Computed values

With PET-MAD-S 1.6 (machine-learned potential), we obtain for a neutral vacancy on the Pd sublattice (V(Pd)) in pyrite-type palladium diselenide (24-atom cell, Se-rich) a formation energy of -0.23 eV.
With vdW-DF-cx, we obtain for a substitutional Se impurity at the I site (Se(I)) (site 1 of 2) in β-bismuth monoiodide (1 in 12) a theoretical widest band gap in the vicinity of the Fermi level of 0.435 eV and a theoretical HOMO-LUMO energy gap ΔEHL of 0.000 eV. As measured, BiI (C2/m) has a band gap of 0.14 eV (ARPES on cleaved).
Calculations on Cd6S5Se (space group P1) with LDA yield a theoretical band gap Eg of 0.74 eV.
Calculations on a (10-10)-oriented wurtzite zinc(II) oxide surface (space group P6_3mc) (8.4 Å film) with PBEsol yield a surface formation energy of 0.99 J m-2.
With PBE, we obtain for a (11-20)-oriented ordered Ge0.25Si0.75 surface (space group R3m) (5.8 Å film, hydrogen-capped) an electron affinity χ of 3.27 eV.
Calculations on intermetallic LaYAl4 (space group F-43m) with LDA yield a density of states N(E) averaged over approximately EF ± 0.4 eV of 0.576 states/eV per atom.
Calculations on a substitutional Sn impurity at the Sb site (Sn(Sb)) in trigonal cesium antimony bromide (space group P-3m1) (1 in 4) with r²SCAN yield a theoretical widest band gap in the vicinity of the Fermi level of 1.450 eV and a theoretical HOMO-LUMO energy gap ΔEHL of 0.129 eV. When undoped Cs3Sb2Br9 (layered vacancy-ordered perovskite, P-3m1) is measured, the optical gap is 2.31 eV (powder, UV-vis reflectance).
With PET-OMat-S (machine-learned potential), we obtain for Ni2GeSi (space group Pmc21) a ΔEf of -0.36 eV atom⁻¹.
Calculations on a (110)-oriented beta-gallium(III) nitride surface (9.5 Å film) with PBEsol yield an electron affinity χ of 4.24 eV. When GaN (P63mc) is measured, the electron affinity is 4.1 eV (n-type).
Calculations on O substituting for N (site 3 of 4) in Sc5AlN6 (space group P2/m) (1 in 12) with PBE (remark: doubtful: it includes the strain energy of another functional's geometry) yield a substitution energy E_sub of -3.00 eV.
Calculations on RuNiSi4 (ruthenium nickel silicide) (space group P4/mmm) with PBE yield a density of states N(E) averaged over approximately EF ± 0.2 eV of 0.362 states/eV per atom, a Voigt–Reuss–Hill shear modulus of 43.14 GPa, an aggregate Young's modulus Y (VRH) of 118.5 GPa, an elastic stiffness constant C11 of 205.6 GPa, an elastic stiffness constant C12 of 111.1 GPa and an elastic stiffness constant C13 of 144.1 GPa.
Calculations on a substitutional Ge impurity at the Si site (Ge(Si)) (3-fold site) in WRuSi (tungsten ruthenium silicide) (space group P31m) (1 in 9) with r²SCAN yield a unit-cell edge length a of 6.186 Å, a c-axis length of 3.807 Å, an average distance from the dopant site to its 3 nearest neighbors of 2.392 Å and a change in cell volume per atom of 0.595 %.